DFT results

Sr2K2NiO2S2 (I4/mmm), on the lattice of Sr2K2NiO2Se2 by HISS (remark: doubtful) → calculated band-gap energy 2.18 eV
Ga2AlInAs3Sb (Cm) by HSE06 → calculated band-gap energy 0.98 eV
Zn2Cd2SSe3 (#38) by r²SCAN → calculated band-gap energy 1.36 eV
Sn2PtSSe5 (P3m1), at 6 GPa by B3LYP (remark: doubtful: the k-points may have missed a band edge, or a crossing of bands) → calculated band-gap energy 0.71 eV
CuCoW2 (#25) by HSE06 → calculated band-gap energy 0.00 eV
GaAg3 (Pm-3m) by HSE06 → calculated band-gap energy 0.00 eV
Be4Te3S (Pm) by mBJ → calculated band-gap energy 2.25 eV
TiCu2BaO3Se (#1) by rev-vdW-DF2 → calculated band-gap energy 1.74 eV
chalcopyrite MgSiAs2, +3% biaxial strain in the (001) plane by HSE06 → calculated band-gap energy 1.56 eV; vs lab value: unstrained MgSiAs2 (I-42d): optical gap = 1.83 eV (at an unstated temperature)
Ga2S3 (#167) by PBEsol → calculated band-gap energy 0.56 eV; vs lab value: Ga2S3 (Cc): band gap = 3.2 eV
Ga3AsS2 (#71) by revTPSS → calculated band-gap energy 0.00 eV
Ga2In2P3As (#35), on the lattice of In2Ga2P3Sb by HSE06 → calculated band-gap energy 1.07 eV
Sc2SbTe (#166) by LDA+SOC → calculated band-gap energy 0.00 eV
Nb2CN (#156) by AM05 → calculated band-gap energy 0.00 eV
BeCd4Se3Te2 (Imm2), at 3 GPa by PBEsol → calculated band-gap energy 0.62 eV
Nb2LiNaS4 (#164) by TASK → calculated band-gap energy 1.12 eV